DFT results

[PBE+D3(BJ)] W2Se3Te in P3m1, I substituting for Te, 1 in 4: lattice constant a = 3.324 Å, unit-cell edge length c = 13.04 Å, average of the 3 shortest interatomic distances from the doping site = 2.757 Å, change in average atomic volume = -0.377 %
[PET-MAD-S 1.6 (machine-learned potential)] SiGe in Iba2, As substituting for Ge, 1 in 16: substitution energy E_sub = -0.09 eV
[PBEsol] trigonal InGaAlN₃ in #156, Si on the Al site (Si_Al), 1 in 4: substitution energy E_sub = 1.55 eV
[r2SCAN] rhombohedral MgZnO₂ in #166, Al on the Zn site (Al_Zn), 1 in 8 (remark: doubtful: two programs disagree under PBEsol): unit-cell edge length c = 29.42 Å
[MACE-MPA-0 (machine-learned potential)] Ni2GeSi in P21/m, (001) surface, 17.0 Å film: surface energy = 1.30 J/m2
[PW91] rhombohedral CdMnSe₂ in #160, (112̄0) surface, 8.6 Å film: EA = 4.42 eV
[LDA] orthorhombic Mg₂Zn₂S₃Se in #25 (remark: doubtful: it includes the strain energy of another functional's geometry): ΔEf = -1.11 eV per atom
[PBE] hexagonal HfMoN₂ in #187: ΔEf = -0.92 eV per atom
[PBE+D3(BJ)] orthorhombic ZrTiN₂I₂ in #25, 2D sheet, 2 layers: average nearest-neighbor distance ⟨dNN⟩ = 2.338 Å, vertical height h between the lowest and highest atoms = 15.21 Å, mean interlayer d-spacing = 9.146 Å
[PBE+D3(BJ)] rhombohedral Bi₂Te₃ in #166: atomic volume = 33.4 Å³/atom [lab value: volume = 33.87 Å³/atom (diffraction)]
[LDA] TiSSe in P3m1, sheet, 2 layers: mean density of states in a window of roughly ±0.2 eV centred on EF = 0.256 states/eV per atom
[PBE] orthorhombic Ni₃Sn₂ in #62, (001) surface, 8.2 Å film: average nearest-neighbor distance ⟨dNN⟩ = 2.532 Å, distance between the top and bottom atomic planes of the slab = 6.643 Å, minimum nearest-neighbour distance = 2.424 Å
[PBEsol] rhombohedral VMoC₂ in #166, (101̄0) surface, 4.3 Å film: surface energy = 3.29 J/m2
[PBEsol] gamma-Ni, (001) surface, 8.7 Å film: mean density of states in a window of roughly ±0.2 eV centred on EF = 1.674 states/eV per atom, spin polarisation near the Fermi level = -80.86 %, largest local magnetic moment (spin contribution) = 0.788 μB
[PBE] rutile GeO2 in P42/mnm, (100) surface, 4.4 Å film: surface energy = 0.75 J/m2
[PBEsol+D3] trigonal InAl₂BP₄ in #156, (112̄0) surface, 7.5 Å film: EA = 3.99 eV
[PBE] monoclinic Al₃As₂PO₁₂ in #5: atomic volume = 14.3 Å³/atom
[PET-MAD-S 1.6 (machine-learned potential)] β-SrSi2 in I41/amd, La substituting for Sr, 1 in 10: substitution energy E_sub = -0.90 eV
[revPBE+D3(BJ)] GaAlPSb in R3m, (11-20) surface, 8.2 Å film: IP = 5.01 eV
[PBE] C54 TiSi2 in Fddd, (001) surface, 4.3 Å film: mean density of states in a window of roughly ±0.2 eV centred on EF = 0.799 states/eV per atom
[PBEsol] CaCoAuAl9 in P-6m2, neutral Co interstitial, 24-atom cell, from the pure elements: E_f = -0.19 eV
[HSE06] tetragonal Bi₂O₂Se in #139, (100) surface, 7.9 Å film: computed band gap Eg = 2.20 eV
[PBE+D3(BJ)] Sr₂NF, film with its surfaces parallel to the (112̄0) planes, about 8 Å thick ({110} on the underlying cubic axes), with Br for the outermost F: IP = 2.68 eV
[HSE06] SbAs, (11-20) film, about 10 Å thick, with P for the outermost Sb (remark: doubtful: the step to a band edge, which was taken from another method's bands, may not hold here): computed band gap Eg = 0.00 eV